Computed values

We ran r²SCAN+D3(BJ) on monoclinic ZrSnSe₂Te₂ in Cm (under biaxial strain of -3.6% in the (100) plane) and found that its cell volume per atom is 28 Å3/atom.
We ran GFN1-xTB (tight binding) on tetragonal TiSeS in P4̄m2 and found that its electronic DOS in a window of about ±0.4 eV centered on the Fermi energy is 1.621 states/eV per atom.
When trigonal Al₅InP₂As₄ in P3m1 (under biaxial strain of -1.5% in the (0001) plane) is calculated with DFT-r2SCAN, the onset energy of strong light absorption (abs. coeff. 10/μm) is 3.074 eV, the optical reflectance for 589 nm light is 27.85 %, the n at 589 nm is 3.233, the imaginary refractive index (589 nm) is 0.075, the n at 193 nm is 1.546 and the imaginary refractive index (193 nm) is 2.838.
We ran DFT (LDA) on tetragonal carbon dioxide (CO₂) in P4₂/mnm (pressurized to 1.5 GPa) and found that its me* is 1.09 m_0.
We ran PET-OMat-S (machine-learned potential) on monoclinic chromium(II) diphosphate (Cr₂P₂O₇) in C2/m and found that its cell volume per atom is 12 Å3/atom. As measured, Cr2P2O7 (C2/c) has a volume of 11.83 Å³/atom (140 K, diffraction).
We ran PBEsol+U on tetragonal MoGdO₄ in I4₁/amd and found that its magnetic moment per atom is 1.3 μ_B/atom.
When W2SO5 in P4mm (+3.6% shear strain between [001] and [110]) is calculated with TM (remark: doubtful: it relaxed to a cell whose proportions differ from the given one's by over 8%), the calculated band gap is 0.8 eV.
When orthorhombic ZrCuNaSe₃ in Cmcm is calculated with SevenNet-0 (machine-learned potential), the cell volume per atom is 23 Å3/atom.
We ran PET-MAD-S 1.6 (machine-learned potential) on trigonal WVSiC₃ in P3m1 and found that its c44 is 65.73 GPa, its Hill-averaged Poisson ratio is 0.329, its polycrystalline longitudinal sound velocity is 6.866 km s⁻¹, its speed of sound (shear waves, polycrystal) is 3.465 km s⁻¹ and its Debye temperature from elastic constants is 513.4 K.
We ran HSE12s on tetragonal InLi₃ in I4/mmm (constrained to the Pd₃In lattice) and found that its calculated band gap is 0.0 eV.
When rhombohedral Ca₄Se₃ in R3̄m is calculated with DFT-r2SCAN, the calculated band gap is 0.0 eV.
When monoclinic Al₂Ga₄P₃As₃ in Pm (uniaxial ε_[100] = +3.6%, ε⊥ = 0) is calculated with GFN1-xTB (tight binding), the ΔE vs. the undeformed cell is 9.820 meV/atom and the stress along the uniaxial loading direction (positive for tension) is 3.766 GPa.
When monoclinic Al₄In₂PSb₅ in Cm (under biaxial strain of -3.6% in the (001) plane) is calculated with DFT-HSE06, the lattice parameter a is 21.86 Å, the lattice constant b is 4.217 Å, the length of lattice vector c is 7.692 Å, the ρ is 4.828 g cm⁻³, the average nearest-neighbour interatomic distance is 2.554 Å and the minimum first-shell distance around P is 2.346 Å.
We ran HSE12s on monoclinic CrNbHfN₃ in C2/c and found that its calculated band gap is 0.0 eV.
We ran LAK on trigonal Hf₃S₅Te in P31m (remark: doubtful: it includes the strain energy of another functional's geometry) and found that its ΔHf is -1.7 eV/atom.
We ran PET-OMat-S (machine-learned potential) on monoclinic Cu₉PtIr₂Ni₃ in Cm and found that its cell volume per atom is 12 Å3/atom.